Crystal, Space group, System, Theory, Result, lab value
AlNY3, Pm-3m, -, DFT-r2SCAN, elastic shear modulus 72 GPa; modulus of elasticity 172 GPa, -
HgZnO2, R-3m, -, DFT-r2SCAN, atomic volume 13.4 Å³/atom, -
FeAs2O6, P-31m, -, r²SCAN+U, bulk modulus K 163 GPa, -
CdKLiO2, C2/m, -, DFT-r2SCAN, ΔHf -1.49 eV per atom, -
Ga5NaO8, Cm, -, DFT-HSE06, ΔHf -1.94 eV per atom, -
DyNi4Th (1 1 1) surface, Pmmm, -, DFT-r2SCAN, surface energy 1.34 J m-2, -
V2O3, C2/c, start: r²SCAN+U, DFT (r²SCAN+U), energy gap Eg of the r²SCAN+U calculation used as input to G₀W₀ 0.66 eV, -
CaCu2Zn9, I4_1/amd, -, DFT-HSE06, theoretical energy gap 0.00 eV, -
PbVF6, P-1, -, derived from the RPA on formation and cohesion (on r²SCAN's orbitals), RPA formation energy per F atom -3.61 eV, -
AsTi2, I4/mmm, -, DFT-r2SCAN, atomic volume 15.9 Å³/atom, -
SmCrS3, Pnma, -, DFT-r2SCAN, elastic shear modulus 56 GPa; modulus of elasticity 141 GPa, -
BaCaO12P4, P2_1/c, -, r²SCAN+rVV10, atomic volume 13.8 Å³/atom, -
Ru3Ta (20-21) surface, P-6m2, -, DFT-r2SCAN, surface energy 2.66 J m-2, -
NTiZnZr, Cmcm, -, DFT-r2SCAN, ρ 6.51 g/cm³; ΔE vs. competing phases -18 meV per atom; E_coh 5.37 eV per atom; N(EF) 0.50 per eV per atom, -
Hf3N8Sc5, R-3m, -, DFT-r2SCAN, theoretical energy gap 0.00 eV, -
defect chalcopyrite HgIn2Se4, -, -, DFT-HSE06, theoretical minimum direct energy gap 1.45 eV, band gap = 1.58 eV (experimental column of Table 2)
Ag3Cl2F, I4/mmm, -, AFQMC on cohesion (against r²SCAN), change in cohesive energy on going from DFT to auxiliary-field QMC 0.03 eV per atom, -
MgPd, P4/mmm, -, DFT-r2SCAN, ΔHf -0.72 eV per atom, -
Al2B2CrMo, Amm2, -, DFT-r2SCAN, bulk modulus K 214 GPa, -
AuGaO2, R-3m, -, DFT-HSE06, theoretical energy gap 1.02 eV, -
BaGdSb, I4/mmm, -, DFT-r2SCAN, maximum local magnetic moment 7.57 μ_B; μ_0M_s 0.87 T; absolute DOS spin polarization at EF 53 %; min(E_non-FM) − EFM 11 meV per magnetic atom, -
CrNiP, Pnma, "u: 6.4, j: 0.35, double counting: fixed, bands: pbesol, kelvin: 600", "PBEsol+DMFT at 600 K with U = 6.4 eV, J = 0.35 eV and a fixed double counting", "DMFT magnetic-ion character of the band-edge states (lesser of the two edge values, 0 if there is no gap or a broad band defines it) 0.00 %", -
Ga2SnSiS6, Fdd2, (011) surface, r²SCAN+rVV10, surface energy 0.31 J m-2, -
ScTc2W (3 3 1) surface, Fm-3m, -, DFT-r2SCAN, surface energy 2.74 J m-2, -
Ba2Cs2O3, R-3m, -, r²SCAN+rVV10, atomic volume 25.2 Å³/atom, -
pyrochlore Gd2O7Ti2, -, -, DFT-r2SCAN, ρ 6.58 g/cm³; ΔE vs. competing phases -7 meV per atom; E_coh 6.98 eV per atom, density = 6660 kg/m³
Fe3MnZr2 (21-31) surface, R-3m, -, DFT-r2SCAN, surface energy 2.43 J m-2, -
CrO4Pt, I4_1md, -, DFT-HSE06, ΔHf -1.19 eV per atom, -
BaSn2Cl6, P-31m, -, r²SCAN+rVV10, ΔHf -1.72 eV per atom, -
BeHgS2, I-42d, -, DFT-r2SCAN, atomic volume 19.2 Å³/atom, -
Li3Co3Ti6O16, P21, -, DFT-r2SCAN, net spin moment 0.00 μB per atom, -
FNb2O6Sb, Imma, -, DFT-HSE06, theoretical energy gap 3.08 eV, -